First-principles data

Calculations on cubic Al in Im3̄m (at 5 GPa) with OFR2 yield a theoretical band gap of 0.00 eV. In the lab, Al (Fm-3m) at ambient pressure shows a band gap of 0 eV (a metal, no gap).

With r2SCAN, we obtain for tetragonal NaLaTi₂O₆ in P4/mmm (+1.6% uniaxial strain along [110]) a theoretical band gap of 2.34 eV.

With HSE06, we obtain for triclinic Lu₃CuO₆ in P1̄ a theoretical band gap of 1.79 eV.

With HISS, we obtain for In4AlN3P2 in Cm (remark: doubtful) a theoretical band gap of 0.36 eV.

Calculations on monoclinic Zr₂TiPtS₈ in P2/m (+1.2% uniaxial strain along [010]) with r²SCAN+D3(BJ) yield a theoretical band gap of 0.55 eV.

With WC, we obtain for GaAlPAs in P3m1 a theoretical band gap of 1.08 eV.

With r2SCAN, we obtain for 1T-TiS₂ (+4.5% shear strain between [1-100] and [11-20]) a theoretical band gap of 0.00 eV. In experiments on unstrained TiS2 (P-3m1), the band gap is 0.2 eV (approximate, degenerate semiconductor).

With r2SCAN, we obtain for cation-ordered orthorhombic ZnTiN₂ a theoretical band gap of 2.68 eV.

With PBEsol, we obtain for tetragonal BeMnTe₂ in I4̄2d a theoretical band gap of 1.36 eV.

With HSE06, we obtain for BiOF in R-3m (at 3 GPa) a theoretical band gap of 4.24 eV. When BiOF (P4/nmm) at ambient pressure is measured, the band gap is 3.4 eV.

With GW (G₀W₀@HSE06), we obtain for triclinic SiGe₃N₄O₂ in P1 a theoretical band gap of 6.07 eV.

Calculations on Ba2In2O5 in Ima2 (+2% uniaxial strain along [010]) with PBEsol yield a theoretical band gap of 0.98 eV. Measurements on Ba2In2O5 (Ima2) find an optical gap of 2.94 eV (at an unstated temperature, by diffuse reflectance spectroscopy, on a polycrystal).

Calculations on tetragonal Au₂NiSn in P4/mmm with TM yield a theoretical band gap of 0.00 eV.

With r2SCAN, we obtain for Au6GeSO8 in I41/amd a theoretical band gap of 0.00 eV.

With HSE06, we obtain for rhombohedral In₄BNP₄ in R3m (-2.4% uniaxial strain along [0001]) a theoretical band gap of 0.34 eV.

With HSE06, we obtain for monoclinic Cd₃Pb₂Se₃TeS in Cm a theoretical band gap of 2.02 eV.